Simulation summary

[HSE06] Ag4MnGe2S7 in Cc, (11-1) surface, ending in S over Ag, from the bulk band edges: IP = 6.37 eV
[r²SCAN+rVV10] Cu2CdGeTe4 in I-42m, (110) surface, ending in Te over 2 Cu, from the bulk band edges: IP = 5.22 eV
[HSE06] (0 1 0) Ti2CaO5 surface in Pbam, #55, a half layer of Ti2O2 termination above O, from the bulk band edges: IP = 8.67 eV
[HSE06] (11-20) high-temperature Ba3YB3O9 surface, BaO termination above Ba, from the bulk band edges: IP = 5.07 eV
[HSE06] CaCO3 in P-1, (-111) surface, ending in 2 O over O, from the bulk band edges: IP = 7.10 eV
[HSE06] (0 0 1) InCs3P2 surface in P-1, #2, Cs termination above Cs and P, from the bulk band edges: IP = 2.11 eV
[r²SCAN] (0 0 1) TaLaON2 surface in Fmmm, #69, TaON termination above LaN, from the bulk band edges: IP = 5.28 eV
[r²SCAN] (1 0 0) TeOF2 surface in P2_1, #4, a half layer of F termination above Te, from the bulk band edges: IP = 7.89 eV
[r²SCAN+rVV10] (0 1 0) AuGdBaSe3 surface in Cmcm, #63, a half layer of Ba termination above 2 Se, from the bulk band edges: IP = 2.68 eV
[r²SCAN] (1 1 -1) Cd2Si2AsP3 surface in C2, #5, P termination above Si, from the bulk band edges: IP = 5.48 eV
[r²SCAN] (1 0 0) CdSb-type ZnAs surface, As termination above Zn, from the bulk band edges: IP = 5.03 eV
[HSE06] wurtzite ZnO in P63mc, (10-10) surface, ending in ZnO over ZnO, from the bulk band edges: IP = 7.02 eV; vs lab value: ionisation energy 7.82 eV ((10-10) face)
[HSE06] (10-11) HfBa4O6 surface in R-3c, #167, Ba termination above O, from the bulk band edges: IP = 4.59 eV
[HSE06] CdZn2Te3 in Cc, (33-1) surface, ending in CdZn2Te3 over CdZn2Te3, from the bulk band edges: IP = 5.67 eV
[HSE06] (0 0 1) VO3 surface in C2/m, #12, 2 O termination above 2 V, from the bulk band edges: IP = 8.69 eV
[HSE06] (10-11) Ba7SnB6O18 surface in R-3, #148, Ba termination above 2 O, from the bulk band edges: IP = 4.98 eV
[HSE06] (0 0 1) Ga2Cu2SeS3 surface in C2, #5, S termination above Ga, from the bulk band edges: IP = 6.01 eV
[HSE06] (0 1 0) CsNS2O4F2 surface in P2_1/c, #14, O termination above O and SO2, from the bulk band edges: IP = 8.91 eV
[HSE06] Cd3BeS4 in I-42m, (110) surface, ending in S over 2 Cd, from the bulk band edges: IP = 6.62 eV
[r²SCAN+U] CaFeTi2O6 in P42/nmc, (100) surface, ending in Ca2Fe2O4 over 3 O, from the bulk band edges: IP = 3.55 eV
[r²SCAN] (0001) IrFeZnO6 surface in P-31c, #163, Zn termination above 3 O, from the bulk band edges: IP = 5.24 eV
[r²SCAN] Sr3LaRhO6 in R-3c, (01-12) surface, ending in half a plane of SrLa over O, from the bulk band edges (remark: The ionisation energy lies outside the usual range, so it may be wrong): IP = 1.55 eV
[r²SCAN] (0 0 1) Zn5SeS4 surface in I-4m2, #119, a half layer of Zn termination above S, Zn, S, Zn and Se, from the bulk band edges: IP = 5.72 eV
[r²SCAN] (1 1 0) Cu3Y3Sb4 surface in I-43d, #220, a half layer of Sb termination above YCu, from the bulk band edges: IP = 4.77 eV
[r²SCAN+rVV10] (1 0 2) YAsTe surface in Pnma, #62, a half layer of As termination above As, from the bulk band edges: IP = 5.10 eV
[HSE06] (0001) AgBaP surface in P6_3/mmc, #194, a half layer of Ba termination above AgP, from the bulk band edges (remark: The ionisation energy lies outside the usual range, so it may be wrong): IP = 1.11 eV
[HSE06] TlNdTe2 in R-3m, (10-14) surface, ending in Te over TlNd, from the bulk band edges (remark: 4f levels left out): IP = 4.16 eV
[HSE06] (0 1 -1) Ba3Sb2O6 surface in P-1, #2, Ba termination above O, from the bulk band edges: IP = 4.01 eV
[HSE06] Rb2HgSnTe4 in I-42m, (100) surface, ending in 2 Te over Rb2HgSn, from the bulk band edges: IP = 5.65 eV
[HSE06] (1 0 0) C2H2F3KO4S surface in P2_1/c, #14, F termination above F and H, from the bulk band edges: IP = 8.04 eV
[r²SCAN] (0 1 0) LiH2PO3 surface in Pna2_1, #33, H termination above H (out of Li2H2), PO, O, O, H, Li2H (out of Li2H2) and O, from the bulk band edges: IP = 6.85 eV
[HSE06] (1 0 0) MnSiO3 clinopyroxene surface, a half layer of Mn termination above 2 O, from the bulk band edges: IP = 4.50 eV